Computed values

We ran DFT-PBE on RhNiAl2 [P4/mmm] (remark: without LO-TO splitting) and found that its highest zone-center phonon frequency is 385 cm⁻¹.

We ran DFT-PBEsol on B2 YCu (remark: without LO-TO splitting) and found that its highest zone-center phonon frequency is 147 cm⁻¹.

When Hg4SeTe3 [P-4m2] is calculated with DFT-PBEsol (remark: without LO-TO splitting), the highest zone-center phonon frequency is 149 cm⁻¹.

When TiRuNiAl [P4mm] is calculated with MACE-MPA-0 (machine-learned potential) (remark: without LO-TO splitting), the highest zone-center phonon frequency is 347 cm⁻¹.

When GaAlN2 [P4/nmm] is calculated with DFT-PBEsol (remark: without LO-TO splitting), the highest zone-center phonon frequency is 714 cm⁻¹.

When rocksalt TaC [Fm-3m] is calculated with MACE-MPA-0 (machine-learned potential) (remark: without LO-TO splitting), the highest zone-center phonon frequency is 448 cm⁻¹.

We ran PET-OMat-S+D3(BJ) (machine-learned potential) on wurtzite BP (at a pressure of 3 GPa) (remark: without LO-TO splitting) and found that its highest zone-center phonon frequency is 833 cm⁻¹. In experiments on BP (zinc blende, F-43m) at ambient pressure, the highest zone-centre phonon is 794 cm⁻¹ (300 K, Raman scattering).

We ran DFT-PBEsol on SrMg2Sb2 [P-3m1] (on the lattice of SrMg2Bi2) (remark: without LO-TO splitting) and found that its highest zone-center phonon frequency is 227 cm⁻¹.

We ran DFT-PBEsol on half-Heusler LuPdSb (remark: without LO-TO splitting) and found that its highest zone-center phonon frequency is 161 cm⁻¹.

When BAl2PAs2 [P3m1] is calculated with PET-OMat-S (machine-learned potential) (remark: without LO-TO splitting), the highest zone-center phonon frequency is 626 cm⁻¹.

We ran EAM (force field) on CuWMoAl [F-43m] (remark: without LO-TO splitting) and found that its highest zone-center phonon frequency is 273 cm⁻¹.

We ran DFT (LDA) on Ba2PI [R-3m] (remark: without LO-TO splitting) and found that its highest zone-center phonon frequency is 211 cm⁻¹.

When cubic BaF2 [Fm-3m] (uniaxially strained by +1.5% along [110]) is calculated with DFT-PBEsol (remark: without LO-TO splitting), the highest zone-center phonon frequency is 243 cm⁻¹. As measured, unstrained BaF2 (fluorite, Fm-3m) has a highest zone-centre phonon of 240.9 cm⁻¹ (single crystal, 300 K, Raman spectroscopy).

When Ga2PN [P-4m2] is calculated with PET-OMAD-S (machine-learned potential) (remark: without LO-TO splitting), the highest zone-center phonon frequency is 513 cm⁻¹.

When beta-NaN3 (uniaxially strained by +2% along [0001]) is calculated with DFT-PBEsol (remark: doubtful; without LO-TO splitting), the highest zone-center phonon frequency is 2181 cm⁻¹.

We ran DFT-PBEsol on WMoIrPt [Pmm2] (remark: without LO-TO splitting) and found that its highest zone-center phonon frequency is 212 cm⁻¹.